Calculated properties

With MACE-MPA-0 (machine-learned potential), we obtain for InBP2 [R3m] a volume of 18.3 Å³/atom. With PBEsol, we obtain for MgCd2TeS2 [Cc] (remark: doubtful: it relaxed to a cell whose proportions differ from the given one's by over 8%) a volume of 26.8 Å³/atom. Calculations on TiSe [Pnma] with SevenNet-0 (machine-learned potential) yield a volume of 17.6 Å³/atom. In the lab, TiSe (Pnma) shows a volume of 17.56 Å³/atom (diffraction). Calculations on BiNa [#123] with PET-OMAD-S (machine-learned potential) yield a volume of 27.8 Å³/atom. Calculations on BaHf2O6Sr [#123] with PBEsol yield a volume of 14.0 Å³/atom. Calculations on AsB2N [#115] with r2SCAN yield a volume of 9.6 Å³/atom. Calculations on AlAs2Bi2Ga2In [#6] with PBE+D3 yield a volume of 29.3 Å³/atom. Calculations on L10 AlTi with PET-MAD-S 1.6 (machine-learned potential) yield a volume of 16.1 Å³/atom. With PBE, we obtain for Ge2HfN4 [#227] a volume of 11.4 Å³/atom. Calculations on CrB-type VB [Cmcm] with PBE yield a volume of 9.1 Å³/atom. Experimentally, it has a volume of 9.16 Å³/atom (295 K, diffraction). Calculations on WO3 [P4/nmm] with r2SCAN yield a volume of 14.0 Å³/atom. Experimentally, WO3 (P4/nmm) has a volume of 13.83 Å³/atom (diffraction). With r2SCAN, we obtain for Al4Ga4GeO20Si3 [#1] a volume of 11.3 Å³/atom. With PBEsol+D3(BJ), we obtain for AlCsH6KNa [#216] a volume of 13.4 Å³/atom. With r2SCAN, we obtain for cubic BAs [F-43m] a volume of 13.7 Å³/atom. Experiment gives BAs (F-43m) a volume of 13.63 Å³/atom (diffraction). Calculations on L12 Ag3Au with PET-OMAD-S (machine-learned potential) yield a volume of 16.6 Å³/atom. Calculations on TaVSe5 [Pm] with PBE+D3(BJ) yield a volume of 27.5 Å³/atom. Calculations on GePt6Si2 [#174] with r2SCAN yield a volume of 14.9 Å³/atom. With PET-OMat-S (machine-learned potential), we obtain for zinc-blende InP [F-43m] a volume of 26.5 Å³/atom. When it is measured, the volume is 25.03 Å³/atom (diffraction). With PET-OMat-S (machine-learned potential), we obtain for wurtzite AlAs [#186] a volume of 23.6 Å³/atom. In the lab, AlAs (F-43m) shows a volume of 22.67 Å³/atom (diffraction). Calculations on AsIn4P3 [#8] with PET-OMat-S (machine-learned potential) yield a volume of 27.2 Å³/atom. Calculations on CdNiSb4 [#14] with PET-OMat-S (machine-learned potential) yield a volume of 24.8 Å³/atom. With PBE+D3(BJ), we obtain for Mo2SSe3 [#10] a volume of 19.1 Å³/atom. With PBEsol, we obtain for W2MoSi3Ge3 [C2] a volume of 14.1 Å³/atom. With PET-MAD-S 1.6 (machine-learned potential), we obtain for CaCdZnSb2 [P3m1] a volume of 27.3 Å³/atom. Calculations on GaIn5Sb6 [#8] with PBEsol yield a volume of 33.6 Å³/atom. With vdW-DF-C09, we obtain for Ba6BiN2Sb [#187] a volume of 32.0 Å³/atom. Calculations on rhombohedral Bi with PBEsol yield a volume of 34.4 Å³/atom. As measured, Bi (R-3m) has a volume of 35.38 Å³/atom (diffraction). Calculations on K2NbO6Ta [#225] with LDA yield a volume of 12.3 Å³/atom. With PBEsol, we obtain for GeO4Si [#4] a volume of 15.6 Å³/atom. Calculations on SnSi [F-43m] with GFN1-xTB (tight binding) yield a volume of 27.4 Å³/atom. With PBE, we obtain for Cd2HgZn2S5 [Cm] a volume of 23.7 Å³/atom. With SevenNet-l3i5 (machine-learned potential), we obtain for BaO6SrTi2 [#160] a volume of 13.0 Å³/atom.